Simulation summary

When BaSr2Zr3O9 [Cmmm, No. 65] is calculated with WC, the energy of formation is -3.56 eV/atom.
We ran PBEsol on HgBa2MnO4 [P4/mmm, No. 123] and found that its energy of formation is -1.99 eV/atom.
We ran PBE on ordered ScTa0.5Nb0.5Se3 [R3, No. 146] (at 1 GPa) and found that its density of states within about 0.2 eV of the Fermi level is 0.495 states/eV per atom.
When TaZn2 [Fd-3m, No. 227] (+1% uniaxial strain along [111]) is calculated with PET-OMat-S (machine-learned potential), the energy relative to the unstrained cell is 1.005 meV/atom and the uniaxial stress, positive in tension is 2.116 GPa.
When HfSe2 (hafnium(IV) selenide) [P6_3/mmc, No. 194] is calculated with optB88-vdW (remark: doubtful: so small a gap may close between the k-points), the calculated band gap is 0.06 eV. Measurements on HfSe2 (P-3m1) find a band gap of 1.13 eV (n-type).
We ran MACE-MPA-0 (machine-learned potential) on ordered Ge0.2Si0.8C [I-4, No. 82] and found that its shear modulus (Hill average) is 150.3 GPa, its Young's modulus (Hill average) is 362.8 GPa, its elastic constant C11 is 370.4 GPa, its elastic constant C12 is 102.0 GPa, its elastic constant C13 is 146.4 GPa and its elastic constant C33 is 326.5 GPa.
When an atomically thin sheet of MoSeTe is calculated with PBE, the mean in-plane Young's modulus of the sheet is 87.17 N/m.
We ran PET-OMat-S (machine-learned potential) on MnPd [Pm-3m] (remark: not the ground state) and found that its elastic constant C11 is 116.6 GPa, its elastic constant C12 is 122.0 GPa and its elastic constant C44 is 76.09 GPa.
When WRu2Al [Fm-3m, No. 225] is calculated with SevenNet-l3i5 (machine-learned potential) (remark: without LO-TO splitting), the top optical phonon is 238 cm-1.
We ran PBEsol on Sc2GaAlO6 [R3] (at 7.5 GPa) (remark: doubtful) and found that its hole mass (harmonic mean over directions) is 1.103 m_e.
When Ga6N5P [P3m1, No. 156] is calculated with PBE+D3, the density of states within about 0.4 eV of the Fermi level is 0.047 states/eV per atom.
We ran PBEsol on grattarolaite (Fe3PO7) [R3m] (remark: not the ground state) and found that its volume is 11.8 Å³/atom. When it is measured, the volume is 11.54 Å³/atom (diffraction).